Calculated properties

At the HSE level, K2Ba2AsP (No. 115) shows a calculated direct gap Eg,dir of 1.633 eV. According to MN12-SX, bromellite (BeO) (+2% isotropic strain within the (10-10) plane) has a calculated direct gap Eg,dir of 9.188 eV. Measurements on unstrained BeO (P63mc) find a band gap of 10.6 eV. At the B3LYP level, ZrCl3Br (No. 31) (fixed SnCl3Br cell) shows a calculated direct gap Eg,dir of 5.426 eV. According to HSE, BaTa2S6 (P-31m) has a calculated direct gap Eg,dir of 2.362 eV. At the HSE level, 2H-YCuO2 (No. 194) shows a calculated direct gap Eg,dir of 4.071 eV. At the r²SCAN level, Ga3Al2As4Sb (No. 160) shows a calculated direct gap Eg,dir of 0.359 eV. According to GW (G0W0 from HSE06), tetragonal SiS2 (No. 122) has a calculated direct gap Eg,dir of 4.959 eV. At the HSE level, Ga2BAlN3As (Pm) shows a calculated direct gap Eg,dir of 1.051 eV. According to HSE, NaIn2GaI4 (P2/m) (+1.5% uniaxial strain along [001]) has a calculated direct gap Eg,dir of 1.909 eV. At the r2SCAN+D3(BJ) level, GaAl4N5 (I-4) (at 5 GPa) shows a calculated direct gap Eg,dir of 4.370 eV. At the LDA level, YPtSb (No. 216) (remark: doubtful: the gap is so narrow that the bands may be crossed or inverted) shows a calculated direct gap Eg,dir of 0.042 eV. Experimentally, YPtSb (F-43m) has a band gap of 0.16 eV (high-temperature resistivity). According to HSE, BaCaF4 (No. 63) has a calculated direct gap Eg,dir of 7.986 eV. According to HSE, LaCuO2 (No. 194) has a calculated direct gap Eg,dir of 4.000 eV. According to HSE, Ag2ZnSiSSe3 (No. 8) (-0.8% isotropic strain within the (100) plane) has a calculated direct gap Eg,dir of 1.685 eV, a total energy per atom referenced to zero strain of 0.944 meV atom⁻¹ and a ⟨σ∥⟩ (tension positive) of -0.812 GPa. At the mBEEF level, Cs2K2Mg4SbAs3 (No. 107) (-1.5% isotropic strain within the (001) plane) shows a calculated direct gap Eg,dir of 1.570 eV. At the HSE level, 10H-SiC (No. 156) shows a calculated direct gap Eg,dir of 4.152 eV. Experiment gives SiC (3C, F-43m) a smallest direct gap of 6.0 eV (298 K).